Calculated properties

formula, space group, system, experiment, theory, remark, result
ScInF6, R-3, -, -, DFT-r2SCAN, -, atomic volume 15.3 Å^3/atom
ordered Mg₀.₅Cd₀.₅Te₀.₅Se₀.₅, R3m, -, -, r2SCAN+rVV10, -, formation energy -0.92 eV atom⁻¹
ZrCl₄, Pca2₁, -, "ZrCl4 (P2/c): formation enthalpy -980.52 kJ/mol (polycrystal, 298.15 K, chlorination calorimetry)", r2SCAN+rVV10, -, formation energy -2.16 eV atom⁻¹
La₂Pd₃Cd, Pmc2₁, -, -, DFT-r2SCAN, -, atomic volume 22.5 Å^3/atom
Rh₃Sn₇, Im3̄m, "(111) surface plane, slab: large", -, "BEEF-vdW, on RPBE's structures", -, adsorption energy ΔE_H calculated with the BEEF-vdW functional 0.22 eV; CO adsorption energy (BEEF-vdW) -1.25 eV; BEEF-vdW adsorption energy difference E_ads(H) − E_ads(CO) 1.48 eV
Y₂AgZn₁₆, R3m, (0001) surface plane, -, RPBE, relaxed again to a volume 8% larger than its try's, oxygen adsorption energy calculated with the RPBE functional -0.99 eV
Hf2CoCuSn2, P3m1, "(0001) surface, no spin", -, DFT-r2SCAN, -, specific surface energy 1.73 J/m2
GeNb₂O₆, Pnma, -, -, DFT-r2SCAN, -, formation energy -2.46 eV atom⁻¹
Ca₂Ni₃Si₅, Ibam, "(021) surface plane, NSP calculation", -, DFT-r2SCAN, -, work function Φ 3.98 eV
In₅Bi₂Te, I4/mcm, (110) surface plane, -, RPBE, "on (110), C nearest to Bi, O to In", dissociative chemisorption energy of CO₂ with fragments on neighbouring sites at the RPBE level 1.64 eV
Tl2SrO2, R-3m, -, -, DFT-HSE06, -, calculated band gap 2.42 eV
Ca₂Rh₃Ga₉, C2/c, -, -, DFT-r2SCAN, -, magnetic moment per atom 0.00 Bohr magnetons per atom
Ru₅Si₃, Pbam, -, -, DFT-r2SCAN, -, mean E_vac for a set of vacancies 1.38 eV
ScCu3, Pm-3m, -, -, DFT-r2SCAN, -, magnetic moment per atom 0.00 Bohr magnetons per atom
Cd₄BeSe₅, I4̄, -, -, DFT-HSE06, -, calculated band gap 1.97 eV
La₄Sc₄BO₁₁, C2/m, -, -, DFT-r2SCAN, -, calculated band gap 1.06 eV
cation-ordered wurtzite Zn₃WN₄, -, -, "band gap 4.0 eV (powder, diffuse reflectance)", QSGW with the vertex, -, "fundamental gap from vertex-corrected quasiparticle self-consistent GW 4.25 eV; minimum vertical gap Eg,dir at the vertex-corrected QSGW level 4.48 eV"
CaFeP, P4/nmm, (001) surface plane, -, DFT-r2SCAN, -, r2SCAN molecular adsorption energy of N₂ -0.28 eV
Th₂Al, I4/mcm, -, -, r2SCAN+rVV10, -, atomic volume 27.9 Å^3/atom
Ba₂Ag₂Te₃, C2/m, -, -, DFT-r2SCAN, -, shear modulus μ 16 GPa; Young's modulus of elasticity 41 GPa
ordered In₀.₅Al₀.₅Sb, P4̄m2, -, -, r2SCAN+rVV10, -, ρ 5.03 g/cm^3; energy relative to competing phases 8 meV/atom; cohesive energy 3.19 eV atom⁻¹
HoNiIr, Imma, -, -, DFT-r2SCAN, -, ρ 14.27 g/cm^3; energy relative to competing phases -13 meV/atom; density of states at the Fermi energy 0.81 per eV per atom
Pd5GeSb, P4/mmm, (112) surface, -, DFT-r2SCAN, -, ΔE_ads(CO) at the r²SCAN level -1.72 eV
CsSmW₂O₈, C2/c, (001) surface plane, -, DFT-r2SCAN, -, specific surface energy 0.63 J/m2